DFT results

Q: What does PBEsol give for tetragonal PtZn3Se3Te (space group P4/mmm)?
A: The V/N is 19.0 Å3/atom.

Q: What does PBE give for orthorhombic HfPdNi (space group Pnma) (pressurized to 10 GPa)?
A: The V/N is 15.0 Å3/atom.

Q: What does rev-vdW-DF2 give for trigonal Ge2As2Te5 (space group P-3m1) (-2% (0001) biaxial strain)?
A: The V/N is 27.1 Å3/atom.

Q: What does MACE-MPA-0 (machine-learned potential) give for L12 NbZn3?
A: The V/N is 15.3 Å3/atom.
As measured, it has a volume of 15.22 Å³/atom (diffraction).